DFT results

## MoWS₂Se₂ (P6̄m2)
HSE06 hybrid DFT results
calculated bandgap: 1.32 eV
experiment: MoWS2Se2 (alloy, P63/mmc): optical gap 1.74 eV (nanostructure, UV-Vis absorbance)

## Mo₄S₃Se₃Te₂ (Pm), ε_biax = -3% in the (001) plane
PET-MAD-S 1.6+D3(BJ) (machine-learned potential) results
strain energy Es: 22.48 meV atom⁻¹
average in-plane stress (tensile positive): -6.198 GPa

## sulfur (P3₁21), +2.4% (112̄0) biaxial strain, out-of-plane dimension fixed
PBE+D4 results
remark: without LO-TO splitting
highest phonon wavenumber at q = 0 (without LO–TO splitting): 457 cm-1
experiment: unstrained S (orthorhombic (rhombic), Fddd): highest zone-centre phonon 473 cm⁻¹ (polycrystal, 300 K, Raman-active Ag internal mode, Raman scattering)

## In₃PSb₂ (I4/mmm), uniaxially strained by +1.6% along [001], zero transverse strain
DFT (PBE) results
DOS near EF (about ±0.2 eV): 0.612 states/eV per atom
strain energy Es: 1.634 meV atom⁻¹
longitudinal stress in uniaxial tension (+) or compression (−): 1.163 GPa

## α-GeTe (R3m)
GW (G0W0 from PBEsol) results
calculated bandgap: 0.43 eV
experiment: optical gap 0.5 eV

## ZnPbS₂ (R3̄m)
HSE06 hybrid DFT results
calculated lowest direct bandgap: 1.589 eV

## chalcopyrite copper indium diselenide, ε_biax = +2% in the (001) plane
PET-OMat-S (machine-learned potential) results
atomic volume: 25.7 Å³ per atom
experiment: unstrained CuInSe2 (I-42d): volume 24.29 Å³/atom (diffraction)

## ruthenium tetroxide (C2/c), ε_biax = -0.75% in the (100) plane
r2SCAN+D3(BJ) results
atomic volume: 14.4 Å³ per atom

## ordered CdS₀.₆₂₅Se₀.₃₇₅ (P3m1)
vdW-DF-cx results
calculated bandgap: 0.83 eV

## PbSnSi₂Ge₄ (I4̄)
HSE06 hybrid DFT results
calculated lowest direct bandgap: 0.616 eV

## RhCo (P4/mmm)
DFT-LDA results
ρ_calc: 11.65 g/cm^3
mean nearest-neighbour distance: 2.523 angstrom

## barium peroxide (I4/mmm), constrained to the SrO₂ lattice
DFT (PBE) results
Poisson's ratio (Voigt–Reuss–Hill average): 0.353